First-principles data

formula	symmetry	case	observed	theory	remark	result
CoCuBaF7	C2, monoclinic	-	-	PBE+U	-	largest local magnetic moment (spin contribution) 3.230 Bohr magnetons
AlGaPSb	Pmm2, orthorhombic	-	-	HSE06	doubtful: the step to a band edge, which was taken from another method's bands, may not hold here	calculated smallest valence-to-conduction band gap at the same k-point 1.029 eV
Nd2CuO4	I4/mmm	+1.5% biaxial strain in the (001) plane	unstrained Nd2CuO4 (I4/mmm): volume = 13.57 Å³/atom (293 K, diffraction)	CHGNet 0.3.0 (machine-learned potential)	-	V/N 14.2 Å^3/atom
Cd2TiSnO6	R3	+2% biaxial strain in the (0001) plane, other dimensions held	-	HSE06	-	calculated band gap Eg 3.52 eV
Bi4HgNiRb6	Pmmn, orthorhombic	-	-	PBE	-	largest local magnetic moment (spin contribution) 0.000 Bohr magnetons
InScYN3	P3m1, trigonal	-	-	LDA	-	electron effective mass 0.47 m_0
RuCuBaAs2	I-4m2, tetragonal	ε_biax = +1% in the (001) plane	-	PBE	-	mean density of states in a window of roughly ±0.2 eV centred on EF 0.730 states/eV per atom; energy difference ΔE with respect to the unstrained lattice 1.097 meV atom⁻¹; mean biaxial stress (tension positive) 0.878 GPa
FeHgF5	C2/c, monoclinic	-	-	PBE+U	-	lattice parameter along the a axis 9.090 Å; cell parameter along the b axis 6.818 Å; unit-cell edge length c 7.838 Å; lattice parameter β (conventional cell) 115.2 °
GeSi5	Imm2, orthorhombic	-	-	PBE	-	V/N 20.9 Å^3/atom
MgSnAs2	R3m	-3% uniaxial strain along [0001]	-	PBE	doubtful	mean density of states in a window of roughly ±0.2 eV centred on EF 0.057 states/eV per atom
h-BN	P63/mmc	+1% biaxial strain in the (0001) plane	BN (hexagonal (layered), P63/mmc): smallest direct gap = 6.42 eV (film, 300 K, photocurrent excitation spectroscopy)	LDA (VWN)	-	calculated smallest valence-to-conduction band gap at the same k-point 3.338 eV
MoSeTe	Pm, monoclinic	+1.6% equibiaxial strain in (001), other strain components zero	-	rev-vdW-DF2	-	calculated band gap Eg 0.50 eV
BaSrHf2Pt4Bi4	R3m	-	-	PET-OMat-S (machine-learned potential)	-	V/N 27.5 Å^3/atom
Be2SbTaAs4	Pmm2, orthorhombic	-	-	r2SCAN	-	V/N 22.3 Å^3/atom
MoWTaS6	-	sheet, -1.2% in-plane biaxial strain	-	PET-OMAD-S (machine-learned potential)	-	energy difference ΔE with respect to the unstrained lattice 4.207 meV atom⁻¹; avg. in-plane σ2D (tension > 0) -1.956 N/m
LiBaTeF	P4/nmm, tetragonal	-	-	PBE+D3(BJ)	without LO-TO splitting	highest optical phonon frequency at Γ 396 cm-1